Simulation summary

Within HSE06 hybrid DFT, Tl$_{2}$ZnF$_{4}$ (space group I4/mmm, No. 139) is found to have a calculated band gap of 4.79 eV.
Within DFT (PBE), MgAlCr$_{2}$O$_{6}$ (space group R3, No. 146) is found to have a calculated band gap of 0.13 eV.
Within r2SCAN meta-GGA, LiGd$_{5}$Tl$_{2}$N$_{2}$ (space group P4/mmm, No. 123) is found to have a calculated band gap of 0.00 eV.
Within HSE06 hybrid DFT, SbP$_{6}$Cl$_{3}$ (space group P31m, No. 157) is found to have a calculated band gap of 1.70 eV.
Within HSE06 hybrid DFT, Cs$_{2}$WSe$_{4}$ (space group Pnma, No. 62) is found to have a calculated band gap of 2.26 eV.
Within DD-r2SCANH with spin-orbit coupling, scheelite-type KTcO4 (space group I41/a) is found to have a calculated band gap of 6.76 eV.
CuInSe$_{2}$ (space group Pna2$_{1}$, No. 33) was studied in HSE06 hybrid DFT, where its calculated band gap equals 0.77 eV. Measurements on CuInSe2 (phase not stated) find a band gap of 1.03 eV (single crystal, band-to-band emission peak, p-type, photoluminescence).
Within HSE06 hybrid DFT, YMgAsSe (space group R3m, No. 160) is found to have a calculated band gap of 1.31 eV.
Within DD-r2SCANH with spin-orbit coupling, RbScSiO$_{4}$ (space group P6$_{3}$, No. 173) is found to have a calculated band gap of 8.00 eV.
Sr2NF (space group R-3m) was studied in r2SCAN+rVV10, where its calculated band gap equals 1.93 eV.
Within HSE06 hybrid DFT, NbICl$_{3}$ (space group Imm2, No. 44) is found to have a calculated band gap of 0.78 eV.
Ta$_{3}$I$_{6}$Br (space group I4/m, No. 87) was studied in HSE06 hybrid DFT, where its calculated band gap equals 1.38 eV.
Within r2SCAN meta-GGA, Mn$_{2}$Ni$_{2}$GeTe (space group P$\bar{4}$m2, No. 115) is found to have a calculated band gap of 0.00 eV.
Within r2SCAN meta-GGA, CsBi2F7 (space group Fd-3m) (no spin) is found to have a calculated band gap of 5.39 eV.
Within HSE06 hybrid DFT, Cu6PS5Br (space group R3c) is found to have a calculated band gap of 2.09 eV. Experiment gives Cu6PS5Br (F-43m) a band gap of 2.2 eV (powder, UV-vis-NIR diffuse reflectance).
Within HSE06 hybrid DFT, BaGa$_{2}$Te$_{4}$ (space group I422, No. 97) is found to have a calculated band gap of 1.13 eV.
Within DFT (PBE), CaTa$_{2}$O$_{6}$ (space group C2/m, No. 12) (nonmagnetic calculation) is found to have a calculated band gap of 4.23 eV. When CaTa2O6 (phase not stated) is measured, the band gap is 4.0 eV.
Within HSE06 hybrid DFT, HfTiN$_{2}$Cl$_{2}$ (space group P2$_{1}$/m, No. 11) is found to have a calculated band gap of 2.07 eV.
Within HSE06 hybrid DFT, NbI$_{4}$ (space group Cc, No. 9) is found to have a calculated band gap of 0.88 eV.
TlInS$_{2}$ (space group I$\bar{4}$2d, No. 122) was studied in HSE06 with spin-orbit coupling, where its calculated band gap equals 2.61 eV. Experiment gives TlInS2 (monoclinic layered, C2/c) a band gap of 2.23 eV (300 K, optical measurements).
Sr$_{2}$NI (space group R$\bar{3}$m, No. 166) was studied in r2SCAN meta-GGA, where its calculated band gap equals 2.27 eV.
Within HSE06 hybrid DFT, LiBrF$_{6}$ (space group Fm$\bar{3}$m, No. 225) is found to have a calculated band gap of 4.99 eV.
Ba3TiS5 (space group I4/mcm) was studied in r2SCAN meta-GGA, where its calculated band gap equals 1.72 eV.
Li$_{3}$AlH$_{6}$ (space group R$\bar{3}$, No. 148) was studied in HSE06 hybrid DFT, where its calculated band gap equals 4.71 eV.